revPBE gives LuVCd (Fmm2) (remark: doubtful: it includes the strain energy of another functional's geometry) a formation energy from the elements of 0.10 eV atom⁻¹.
DFT-LDA predicts that InGaTe₂ (P-3m1) has a formation energy from the elements of -0.30 eV atom⁻¹.
DFT (PBEsol) predicts that CaZrB4C4 (P4/m) has a formation energy from the elements of -0.37 eV atom⁻¹.
DFT (PBEsol) gives WSiC2 (Pm) (remark: doubtful: it includes the strain energy of another functional's geometry) a formation energy from the elements of 0.33 eV atom⁻¹.
DFT (PBE) gives TiInO₃ (R3c) (remark: doubtful: it includes the strain energy of another functional's geometry) a formation energy from the elements of -2.11 eV atom⁻¹.
r2SCAN meta-GGA predicts that cubic spinel nickel rhodite (remark: not the ground state; doubtful) has a formation energy from the elements of -0.90 eV atom⁻¹.
DFT (PBE) gives Zr₂TaNb₂N₅ (R3m) (remark: doubtful: it includes the strain energy of another functional's geometry) a formation energy from the elements of -1.36 eV atom⁻¹.
r2SCAN meta-GGA predicts that YTiAl₂O₆ (R3) has a formation energy from the elements of -3.34 eV atom⁻¹.
r2SCAN meta-GGA predicts that YSc2In2N5 (Cmcm) has a formation energy from the elements of -1.21 eV atom⁻¹.
r2SCAN meta-GGA predicts that Ta2Nb3C2N3 (Amm2) has a formation energy from the elements of -0.95 eV atom⁻¹.
DFT (PBEsol) gives Mn₄Te₃Se (R-3m) (remark: doubtful) a formation energy from the elements of 0.03 eV atom⁻¹.
DFT (PBE) gives HfSnO₄ (P2/c) a formation energy from the elements of -2.51 eV atom⁻¹.
PET-OMat-S (machine-learned potential) gives GaAl2P2As (P3m1) a formation energy from the elements of -0.50 eV atom⁻¹.
r2SCAN meta-GGA predicts that cesium magnesium fluoride (Pm-3m) has a formation energy from the elements of -3.46 eV atom⁻¹.
PBE+U gives SrCoAsO5 (C2) a formation energy from the elements of -2.08 eV atom⁻¹.
DFT (PBE) predicts that KLaHf₂O₆ (P4/mmm) has a formation energy from the elements of -3.32 eV atom⁻¹.
DFT (PBE) gives Pb₂HfNbO₆ (P4/mmm) a formation energy from the elements of -2.26 eV atom⁻¹.
SevenNet-l3i5 (machine-learned potential) gives LaCr₂B₆ (Immm) a formation energy from the elements of -0.58 eV atom⁻¹.
MS2 gives K2SnGeCl6 (Pm) (remark: doubtful: it includes the strain energy of another functional's geometry) a formation energy from the elements of -1.44 eV atom⁻¹.
rev-vdW-DF2 gives Zr₂WVN₄ (Cm) a formation energy from the elements of -1.19 eV atom⁻¹.
DFT (PBE) gives Pb₂TiTaO₆ (I4/m) (remark: doubtful) a formation energy from the elements of -2.25 eV atom⁻¹.
DFT (PBE) predicts that Sc₄Ga₃AlN₈ (Pm) has a formation energy from the elements of -1.12 eV atom⁻¹.
r2SCAN meta-GGA predicts that BaMgAsF (P4/nmm) has a formation energy from the elements of -2.34 eV atom⁻¹.
As measured, CrN (Fm-3m) has a formation enthalpy of -121 kJ/mol, or -0.627 eV/atom (298 K). DFT (PBE) gives B1 chromium nitride (remark: not the ground state; doubtful) a formation energy from the elements of -0.35 eV atom⁻¹.
DFT (PBEsol) predicts that Suzuki-type Li₆MgCl₈ has a formation energy from the elements of -1.90 eV atom⁻¹.
DFT (PBE) predicts that Ni₃Pd (Fm-3m) has a formation energy from the elements of 0.13 eV atom⁻¹.
Measurements on LiGa (Fd-3m) find a formation enthalpy of -69 kJ/mol (by direct reaction calorimetry). DFT (PBE) predicts that LiGa (Fd-3m) has a formation energy from the elements of -0.32 eV atom⁻¹.
PET-OMat-S (machine-learned potential) gives Ga₂InN₃ (P-3m1) a formation energy from the elements of 0.11 eV atom⁻¹.
Experimentally, LuS (Fm-3m) has a formation enthalpy of -416.6 kJ/mol, or -2.159 eV/atom (powder, 298 K, Knudsen effusion mass spectrometry with Gibbs-Duhem integration). PBE+D3 predicts that rock salt lutetium monosulfide has a formation energy from the elements of -2.02 eV atom⁻¹.
DFT (PBE) gives BaMnAsBi (I4/mmm) a formation energy from the elements of -0.61 eV atom⁻¹.
DFT (PBEsol) gives PtAgCuAl (Pmmm) a formation energy from the elements of -0.38 eV atom⁻¹.
PET-MAD-S 1.6 (machine-learned potential) gives Nb₃C₂ (P6₃/mmc) a formation energy from the elements of -0.47 eV atom⁻¹.